trigonal PdAs2O6 (space group No. 162) by PBEsol (remark: doubtful: two programs disagree under PBEsol) -> formation enthalpy -0.9 eV per atom
hexagonal CaAu2In (space group No. 194) by HSE06 (remark: doubtful: it includes the strain energy of another functional's geometry) -> formation enthalpy -0.6 eV per atom
triclinic Cs4CuNi3As4 (space group No. 1) by HSE06 (remark: doubtful: it includes the strain energy of another functional's geometry) -> formation enthalpy -0.4 eV per atom
NbMo2SSe5 (space group Cm) by HSE06+D3(BJ) (remark: doubtful: it includes the strain energy of another functional's geometry) -> formation enthalpy -0.9 eV per atom
cubic ScAgZn2 (space group No. 216) by r2SCAN -> formation enthalpy -0.3 eV per atom
Ti2Pd2In (space group P4/mbm) by PBEsol -> formation enthalpy -0.5 eV per atom
hexagonal PtCu3 (space group No. 194) by MACE-MPA-0 (machine-learned potential) -> formation enthalpy -0.1 eV per atom; vs lab value: PtCu3 (Pm-3m): formation enthalpy = -43.2 kJ/mol
rhombohedral ZnSnF6 (space group No. 148) by PBEsol -> formation enthalpy -2.4 eV per atom
monoclinic SnGe3C (space group No. 8) by r2SCAN -> formation enthalpy 0.5 eV per atom
tetragonal MnFe6PtNi2 (space group No. 99) by PBEsol (remark: doubtful: it relaxed to a cell whose proportions differ from the given one's by over 8%) -> formation enthalpy 0.0 eV per atom
orthorhombic Mg5In6Al (space group No. 71) by r2SCAN+rVV10 -> formation enthalpy -0.1 eV per atom
orthorhombic PtGeSe (space group No. 29) by r2SCAN -> formation enthalpy -0.6 eV per atom
orthorhombic CaPtAl (space group No. 57) by r2SCAN -> formation enthalpy -1.0 eV per atom
MoNi2Si2 (space group P4/mbm) by MACE-MPA-0 (machine-learned potential) -> formation enthalpy -0.4 eV per atom
rhombohedral ScBiSe3 (space group No. 160) by HSE06+D3(BJ) -> formation enthalpy -1.2 eV per atom
rhombohedral Rb2K2CdP2 (space group No. 166) by HSE06 -> formation enthalpy -0.4 eV per atom
cubic Ba4S3O (space group No. 215) by r2SCAN -> formation enthalpy -2.3 eV per atom
tetragonal Hf4NbN5 (space group No. 87) by HSE06 (remark: doubtful: it includes the strain energy of another functional's geometry) -> formation enthalpy -1.6 eV per atom
cubic IrRh3 (space group No. 221) by PET-MAD-S 1.6 (machine-learned potential) -> formation enthalpy 0.0 eV per atom
Cu5Al4 (space group I4/mmm) by PBEsol -> formation enthalpy -0.2 eV per atom
hexagonal Ti4BiN2S (space group No. 187) by PET-OMAD-S (machine-learned potential) -> formation enthalpy -1.4 eV per atom
In5Te2Se2S (space group R3m) by HSE06 (remark: doubtful: it includes the strain energy of another functional's geometry) -> formation enthalpy -0.4 eV per atom
ZrICl (space group C2/m), sheet, 1 layer by PET-OMAD-S+D3(BJ) (machine-learned potential) -> formation enthalpy -1.4 eV per atom
orthorhombic Cu3SbTe4 (space group No. 31) by r2SCAN+D3(BJ)-ATM -> formation enthalpy -0.1 eV per atom